Cd3ZnSe4 [P-43m] | HSE06 | calculated bandgap: 1.63 eV
Sr3Ir2O7 [P2/c] | HSE06 | calculated smallest direct band-gap energy Eg,dir: 1.34 eV; vs experiment: Sr3Ir2O7 (I4/mmm): smallest direct gap = 0.3 eV (single crystal, 10 K, optical conductivity from ab-plane reflectivity)
HgAl2S4 [I-4] | r2SCAN | D_calc: 4.00 g/cc | energy relative to competing phases: -32 meV per atom | E_coh: 3.76 eV per atom; vs experiment: density = 4.11 g/cm³ (tetragonal, chalcopyrite type, X-ray density)
TaPt6Zn [P4/mmm] | r2SCAN | ΔHf: -0.64 eV per atom
In2SbP [I-42d] | r2SCAN | maximum directional lattice thermal conductivity at room temperature from the Boltzmann transport equation with r2SCAN: 14.10 W/(m·K)
Ca3Ga2Ge4O14 (calcium gallogermanate) [C2] | HSE06 | calculated smallest direct band-gap energy Eg,dir: 5.08 eV | calculated band gap including spin-orbit coupling: 5.08 eV
TlGa(SO4)2 [P321] | r²SCAN+U | D_calc: 4.44 g/cc
Sc2GeCl2 [R-3m], (0001) slab | r²SCAN+D4 | surface formation energy: 0.09 J/m²
K2AuP [Cmcm] | HSE06 | net magnetization: 0.00 μB per atom
Sc6Ru5Ag [Immm] | r2SCAN | phonon-limited resistivity at room temperature along the most conductive direction (r2SCAN): 7.89 μΩ cm
Mg2Ag6In [P42/mnm] | r2SCAN | net magnetization: 0.00 μB per atom
YFe10Si2 [Immm] | r2SCAN | D_calc: 6.94 g/cc | energy relative to competing phases: 38 meV per atom | E_coh: 4.81 eV per atom | DOS at EF: 0.59 per eV per atom
Ti3Zn2Al2 [Cmmm], (010) slab | r2SCAN | surface formation energy: 1.75 J/m²
SiO2 [Fd-3m] | r2SCAN | net magnetization: 0.00 μB per atom
La2WN3 [C2/c] | r2SCAN | incompressibility: 157 GPa
Ag2MgGeS4 [I-4] | phonons at Γ and the response to a field (r²SCAN+rVV10) | AMSET input static dielectric constant ε0: 8.1 | ħω_po: 35 meV
Sc3Mg2Zr [P4/mmm] | r²SCAN+rVV10 | D_calc: 3.24 g/cc | energy relative to competing phases: 7 meV per atom | E_coh: 3.73 eV per atom | DOS at EF: 0.81 per eV per atom
ordered Ge0.5Si0.5S2 [I-4] | r²SCANh | ΔHf: -0.59 eV per atom
ErZnAsO [P4/nmm] | r²SCAN+rVV10 (remark: 4f moments left out) | net magnetization: 0.00 μB per atom
HfNi2B2 [C2/c] | r2SCAN | incompressibility: 236 GPa
ordered Mg0.5Cd0.25Zn0.25Se [I-42m], (114) slab | r²SCAN+rVV10 | surface formation energy: 0.76 J/m²
AcPd2Ge2 [I4/mmm] | PBEsol | ΔHf: -0.85 eV per atom
kesterite CZGS [I-4], temperature: 300, bands: hse06, carriers: electrons, doping: 19 | perturbation theory (r²SCAN) | high-frequency dielectric constant ε∞ used in the AMSET calculation: 8.2
HfZrN [P3m1] | r²SCAN, from the optical spectrum | plasma frequency ωp of the free electrons: 3.92 eV
CuMn3Br8 [C2/m] | r²SCAN+U+rVV10 | atomic volume: 26.2 Å³/atom
Na3VOS3 [Pnma] | r²SCAN+rVV10 | maximum directional lattice thermal conductivity at room temperature from the Boltzmann transport equation with r2SCAN: 2.00 W/(m·K) | gain in phonon thermal conductivity at room temperature on removing isotope scattering (r2SCAN with a dispersion correction): 0.83 %
Cd3BeTe4 [I-42m] | r²SCAN0 | clamped-ion dielectric permittivity ε(∞): 6.62 | min ω_opt(Γ): 45 1/cm | maximum phonon frequency ω_max at Γ (with NAC): 434 1/cm
K2PdAs2 [Cmcm] | r2SCAN | calculated smallest direct band-gap energy Eg,dir: 0.97 eV
Pb3TiO5 [P21] | r2SCAN | D_calc: 7.66 g/cc | energy relative to competing phases: 32 meV per atom | E_coh: 4.97 eV per atom
BaCu8P4 [I4/m] | Meep, on r²SCAN | polarization extinction ratio (PER) of the wire grid at 193 nm: 22.3 dB | wire-grid transmission for the passed polarisation at 193 nm: 27 %
ScHf3N [Pmn21] | r²SCAN with spin-orbit coupling | average spin splitting at the Fermi level (r2SCAN): 35 meV
CrNbO4 (chromium orthoniobate) [I41md] | r²SCAN+U | incompressibility: 223 GPa; vs experiment: CrNbO4 (alloy, P42/mnm): bulk modulus = 180 GPa